When LaSO (Cmce) (+0.75% uniaxial strain along [100]) is calculated with MACE-MPA-0 (machine-learned potential) (remark: without LO-TO splitting), the maximum zone-center phonon frequency (no LO-TO splitting) is 468 cm⁻¹. As measured, unstrained LaSO (Cmce) has a highest zone-centre phonon of 498 cm⁻¹ (powder, Raman).

We ran PET-OMAD-S (machine-learned potential) on Li2PbSbBi (P4mm) (remark: without LO-TO splitting) and found that its maximum zone-center phonon frequency (no LO-TO splitting) is 357 cm⁻¹.

We ran GGA-PBEsol on Mg2Zn3S4Se (R3m) (remark: without LO-TO splitting) and found that its maximum zone-center phonon frequency (no LO-TO splitting) is 399 cm⁻¹.

We ran r2SCAN+D3(BJ)-ATM on wurtzite BN (+0.8% isotropic strain within the (10-10) plane) (remark: without LO-TO splitting) and found that its maximum zone-center phonon frequency (no LO-TO splitting) is 1138 cm⁻¹. In experiments on unstrained BN (hexagonal, AA' stacking, P63/mmc), the highest zone-centre phonon is 1366 cm⁻¹ (Raman spectroscopy).

When BiAgO2 (P63/mmc) is calculated with r²SCAN (remark: without LO-TO splitting), the maximum zone-center phonon frequency (no LO-TO splitting) is 599 cm⁻¹.

When CoMnNi9Pt (#99) is calculated with MACE-MPA-0 (machine-learned potential) (remark: without LO-TO splitting), the maximum zone-center phonon frequency (no LO-TO splitting) is 254 cm⁻¹.

We ran GGA-PBE on CuO (#186) (remark: without LO-TO splitting) and found that its maximum zone-center phonon frequency (no LO-TO splitting) is 479 cm⁻¹. In the lab, CuO (monoclinic tenorite, C2/c) shows a highest zone-centre phonon of 633.5 cm⁻¹ (powder, in situ Raman).

We ran SevenNet-0 (machine-learned potential) on Al2H8KRb (#65) (remark: doubtful; without LO-TO splitting) and found that its maximum zone-center phonon frequency (no LO-TO splitting) is 1687 cm⁻¹.

When Pb2MgMoO6 (Fm-3m) is calculated with MACE-MPA-0 (machine-learned potential) (remark: without LO-TO splitting), the maximum zone-center phonon frequency (no LO-TO splitting) is 778 cm⁻¹.

When H2V (#225) (lattice fixed to that of TiH2) is calculated with MACE-MPA-0 (machine-learned potential) (remark: without LO-TO splitting), the maximum zone-center phonon frequency (no LO-TO splitting) is 1152 cm⁻¹.

When Ge3Si5 (#38) ((100) in-plane biaxial strain of +2%, no out-of-plane cell relaxation) is calculated with SevenNet-0 (machine-learned potential) (remark: without LO-TO splitting), the maximum zone-center phonon frequency (no LO-TO splitting) is 373 cm⁻¹.

We ran non-SCC DFTB (tight binding) on α-quartz SiO2 (P3121) (-2% biaxial strain in the (0001) plane) (remark: without LO-TO splitting) and found that its maximum zone-center phonon frequency (no LO-TO splitting) is 1170 cm⁻¹. When unstrained SiO2 (P3221) is measured, the highest zone-centre phonon is 1157 cm⁻¹ (1.5 K, infrared reflectivity fit).